Computed values

AlAsO4 in I-4, no. 82 was studied in DFT (r2SCAN), where its elastic stiffness c33 equals 51.62 GPa, its elastic stiffness c44 equals 15.14 GPa, its νH equals 0.178, its isotropic aggregate VP equals 4.088 km s⁻¹, its transverse wave speed cT in a polycrystalline solid equals 2.559 km s⁻¹ and its ΘD (elastic) equals 330.5 K. MgZnZrTiN4 in P2/m was studied in PET-MAD-S 1.6 (machine-learned potential), where its volume equals 11 Å3/atom. Within DFT (r2SCAN), WFe4 in I4/mmm is found to have an a of 2.917 angstrom, a unit-cell edge length c of 14.53 angstrom, a density ρ of 10.94 g/cm3 and an average nearest-neighbour interatomic distance of 2.500 angstrom. Ca7MgSeSTe6 in Pm, no. 6 was studied in DFT (PBEsol), where its average high-frequency dielectric constant equals 4.999 and its orientationally averaged refractive index in the long-wavelength limit equals 2.236. Ag2CuIn in Imm2, no. 44 was studied in DFT (r2SCAN), where its volume equals 17 Å3/atom. Within DFT (PBEsol), Ca3Sn2PbTe6 in C2/m (-0.5% biaxial strain in the (001) plane) is found to have a frequency of the lowest Γ-point optical mode (negative values denote imaginary frequencies) of 30.68 1/cm. InGaAl2P4 in R3m, no. 160 was studied in DFT-LDA, where its calculated band-gap energy equals 1.1 eV. PtS2Cl2 in C2/m, no. 12 (ε_[010] = +0.8%, uniaxial) was studied in vdW-DF3-opt2 (remark: without LO-TO splitting), where its highest phonon wavenumber at q = 0 (without LO–TO splitting) equals 429 1/cm. Ti4MoPd in P4/mmm, no. 123 was studied in hybrid DFT (HSE06), where its electronic density of states near the Fermi level (within about 0.2 eV) equals 0.944 states/eV per atom. Within DFT (r2SCAN), ZrAu4 in I4/m is found to have an E_f of -0.5 eV/atom. Hg2WMoN4 in P-6m2 was studied in DFT (r2SCAN), where its electronic density of states near the Fermi level (within about 0.2 eV) equals 0.404 states/eV per atom. AgGe2SiP4 in Fmm2, no. 42 was studied in SOGGA, where its E_f equals 0.0 eV/atom. SiGeSe4O12 in P-1, no. 2 was studied in SevenNet-l3i5 (machine-learned potential), where its arithmetic mean of the Voigt and Reuss shear moduli equals 25.13 GPa, its Hill Young's modulus EH equals 62.40 GPa, its maximum phonon frequency at Γ (simulation cell) equals 806.7 1/cm, its νH equals 0.241, its isotropic aggregate VP equals 4.340 km s⁻¹ and its transverse wave speed cT in a polycrystalline solid equals 2.534 km s⁻¹. CdI2-type SiS2 (ε_[11-20] = +1.5%, uniaxial) was studied in r²SCAN+D3(BJ), where its average transverse strain equals -0.249 %. MgScCu4 in F-43m was studied in SevenNet-l3i5 (machine-learned potential), where its E_f equals -0.2 eV/atom. In the lab, unstrained RbN3 (I4/mcm) shows a highest zone-centre phonon of 2008 cm⁻¹ (infrared). RbN3 in I4/mcm, no. 140 (in the CsN3 lattice) was studied in DFT (r2SCAN) (remark: without LO-TO splitting), where its highest phonon wavenumber at q = 0 (without LO–TO splitting) equals 2078 1/cm. Sr2GeI6 in R-3m, no. 166 was studied in HSE06+D3(BJ), where its calculated Eg (direct) equals 2.773 eV, its reciprocal of the direction-averaged inverse hole effective mass equals 1.336 m₀, its arithmetic mean of the Voigt and Reuss shear moduli equals 8.63 GPa, its Hill Young's modulus EH equals 22.02 GPa, its elastic stiffness c11 equals 31.82 GPa and its elastic stiffness c12 equals 9.59 GPa. Measurements on SeO2 (P42/mbc) find a formation enthalpy of -0.8142 eV/atom (298 K). SeO2 in P212121, no. 19 was studied in hybrid DFT (HSE06) (remark: doubtful: it includes the strain energy of another functional's geometry), where its E_f equals -0.6 eV/atom. W2N in P63/mmc, no. 194 was studied in hybrid DFT (HSE06) (remark: without LO-TO splitting), where its highest phonon wavenumber at q = 0 (without LO–TO splitting) equals 604 1/cm. K3NaN4Cl2 in Cm, no. 8 was studied in DFT (r2SCAN), where its density ρ equals 2.041 g/cm3, its average nearest-neighbour interatomic distance equals 2.105 angstrom, its a equals 14.57 angstrom, its lattice parameter b equals 4.101 angstrom, its unit-cell edge length c equals 7.310 angstrom and its lattice parameter β (conventional cell) equals 95.36 degrees. Within DFT (r2SCAN), InAlS2 in C2/m, no. 12 is found to have a frequency of the lowest Γ-point optical mode (negative values denote imaginary frequencies) of 49.24 1/cm. Within DFT (PBEsol), MgScPtZn in F-43m, no. 216 is found to have a volume of 17 Å3/atom. Within PET-MAD-S 1.6 (machine-learned potential), Y2ScAlN4 in Pmmm, no. 47 is found to have an E_f of -1.6 eV/atom. Ta4WMoAg2 in Amm2 (on the lattice of Ta4WMoRu2) was studied in LAK, where its electronic density of states near the Fermi level (within about 0.2 eV) equals 0.712 states/eV per atom. Nb3Fe2Pd in P4/mmm, no. 123 was studied in DFT (PBEsol), where its magnetic moment equals 0.1 μB/atom. Within hybrid DFT (HSE06), NbS in P-6m2 (+2% biaxial strain in the (10-10) plane) is found to have a calculated band-gap energy of 0.0 eV. NaLiAu2F8 in C2/m, no. 12 (+3.6% (001) biaxial strain, out-of-plane dimension fixed) was studied in DFT (r2SCAN) (remark: without LO-TO splitting), where its highest phonon wavenumber at q = 0 (without LO–TO splitting) equals 589 1/cm. Ta10VMo in I4/mmm, no. 139 was studied in DFT (r2SCAN), where its volume equals 17 Å3/atom. Within DFT (PBEsol), CGe in I212121 is found to have an electronic density of states near the Fermi level (within about 0.2 eV) of 0.050 states/eV per atom. Within vdW-DF-cx, ZrTa2C in Cmmm, no. 65 (+2% (001) biaxial strain, out-of-plane dimension fixed) is found to have an electronic density of states near the Fermi level (within about 0.2 eV) of 0.548 states/eV per atom, a mean magnitude of the group velocity on the Fermi surface of 3.451 10⁵ m/s, an energy difference ΔE with respect to the unstrained lattice of 18.87 meV/atom and an average of the two in-plane principal stresses (tension taken as positive) of 8.951 GPa. Within DFT (r2SCAN), RbAlGeBr6 in P312 is found to have an E_f of -1.3 eV/atom. TaTiHf3NbSi4 in Pm, no. 6 was studied in DFT (PBEsol), where its isotropic aggregate VP equals 5.774 km s⁻¹, its transverse wave speed cT in a polycrystalline solid equals 3.434 km s⁻¹ and its ΘD (elastic) equals 445.5 K.